Computed values

compound  symmetry  case  functional  remark  result  observed
W4SeTe7  P3m1  -  vdW-DF2  doubtful: the gap is so narrow that the bands may be inverted  electron effective mass 0.62 m0  -
InGaO3  Cmc21  -  HSE06+D3  -  mean atomic volume 12.7 Å³ per atom  InGaO3 (P63/mmc): volume = 11.42 Å³/atom (diffraction)
CdAl2O4 (cadmium aluminate)  Imma  +4.5% (001) biaxial strain  HSE06+BSE  -  refractive index at λ = 589 nm from the Bethe–Salpeter equation 1.919  -
InGaAs2  Fd-3m  -  r2SCAN  -  electronic DOS in a window of about ±0.4 eV centered on the Fermi energy 0.518 states/eV per atom; relative energy vs. P4/mmm ordering -29.07 meV/atom  -
AuAlS2  P42/m  -  PBEsol  doubtful: it relaxed to a cell whose proportions differ from the given one's by over 8%; without LO-TO splitting  highest Γ-point phonon frequency 495 cm-1  -
CClAs  I4mm  -  AFQMC  -  cohesive energy (E_coh) 3.087 eV/atom  -
La2YCu3O6  C2/m  -  r2SCAN  doubtful  electron effective mass 0.71 m0  -
SrAg2SnS3Se  P1  -  r2SCAN  -  electron effective mass 0.29 m0  -
Ti3W2Rh  I4/mmm  I4/mmm order with 56% unlike pairs  r2SCAN  -  mean atomic volume 15.5 Å³ per atom  -
1T-VTe2  P-3m1  -0.5% uniaxial strain along [0001]  rev-vdW-DF2  -  net magnetic moment μ 0.25 μB/atom  -
LaInH6  R-3m  with the lattice vectors of LaRhH6  r2SCAN  -  electronic DOS in a window of about ±0.2 eV centered on the Fermi energy 0.067 states/eV per atom  -
V3Mo2  R-3m  -  vdW-DF-cx  -  electronic DOS in a window of about ±0.2 eV centered on the Fermi energy 0.841 states/eV per atom  -
AlInCl6  C2/c  -  HSE06+D3(BJ)  -  theoretical Eg 5.13 eV  -
Ga5Te6  C2/m  -  LDA  -  electronic DOS in a window of about ±0.4 eV centered on the Fermi energy 0.322 states/eV per atom  -
Hf3TiBi2As2  P-3m1  P-3m1 ordered phase, 0% dissimilar pairs  vdW-DF3-opt1  doubtful: it includes the strain energy of another functional's geometry  relative energy vs. P3m1 ordering 3.372 meV/atom  -
CeYLi4In2  P4/mmm  -  PBEsol  doubtful  electronic DOS in a window of about ±0.2 eV centered on the Fermi energy 1.318 states/eV per atom; largest on-site spin moment 0.831 μB  -
HfTaV2Ge2  P4mm  -  vdW-DF-cx  -  electronic DOS in a window of about ±0.2 eV centered on the Fermi energy 0.397 states/eV per atom  -
Rh2BiAsS2  P21  -  PBEsol  -  lowest zone-center optical phonon frequency (negative if imaginary) 91.57 cm-1  -
MgSn3N  Pm-3m  -  r2SCAN  -  mass per unit volume 6.019 g/cc; mean NN distance 2.585 angstrom; unit-cell parameter a 4.774 angstrom; average distance from the Sn site to its 2 nearest neighbors 2.387 angstrom  -
Fe5Co6Ga  Cmmm  -  MACE-MPA-0 (machine-learned potential)  -  Voigt–Reuss–Hill shear modulus 106.5 GPa; E_VRH 272.4 GPa; Poisson's ratio from the Hill-averaged bulk and shear moduli 0.279; longitudinal acoustic velocity (polycrystalline average) 6.479 km/s; speed of sound (shear waves, polycrystal) 3.587 km/s; Debye temperature from elastic constants 523.4 K  -
MnNi7  Im-3m  -  PET-OMat-S (machine-learned potential)  -  lowest zone-center optical phonon frequency (negative if imaginary) -85.64 cm-1  -
FeCoPt  P63/mmc  -  EAM (force field)  -  lowest zone-center optical phonon frequency (negative if imaginary) -155.1 cm-1  -
Mg3BN3  P4/mmm  +1.5% uniaxial strain along [001], other dimensions held  PBEsol  -  E(ε) − E(0) 1.877 meV/atom; stress along the uniaxial loading direction (positive for tension) 3.905 GPa  -
TiIr3Ga2  P4/mmm  at 5 GPa  HSE06  doubtful  elastic stiffness coefficient c11 507.3 GPa; elastic stiffness coefficient c12 123.8 GPa  -
Sn3O  P4/mmm  -  PBEsol  -  reflectivity at 589 nm 66.23 %; refractive index at 589 nm 2.776; extinction coefficient κ (λ = 589 nm) 4.315; refractive index at 193 nm 0.849; extinction coefficient κ (λ = 193 nm) 1.731  -
TaMnC  P-62m  -  rSCAN  -  electronic DOS in a window of about ±0.2 eV centered on the Fermi energy 0.515 states/eV per atom  -
Ba2Mg4Ni2ZnCd  P4mm  -  HSE06  -  mean atomic volume 24.9 Å³ per atom  -
Cs3Tl2GaO6  C2/m  +0.75% (010) biaxial strain  HSE06  -  theoretical Eg 2.39 eV  -
LaCe2SnO  P4/mmm  -  r2SCAN  doubtful; without LO-TO splitting  highest Γ-point phonon frequency 355 cm-1  -
C10H4N2S2  P21/c  -  r2SCAN+D4  -  E_f 0.14 eV/atom  -
CoRh3Sb4P4  P1  -  MACE-MPA-0 (machine-learned potential)  -  bulk modulus B 122 GPa  -
Mo2RhNi  P4/mmm  -  r2SCAN  -  elastic stiffness coefficient c13 197.9 GPa; elastic stiffness coefficient c33 400.5 GPa; elastic stiffness coefficient c44 168.3 GPa; Poisson's ratio from the Hill-averaged bulk and shear moduli 0.294; longitudinal acoustic velocity (polycrystalline average) 6.433 km/s; speed of sound (shear waves, polycrystal) 3.473 km/s  -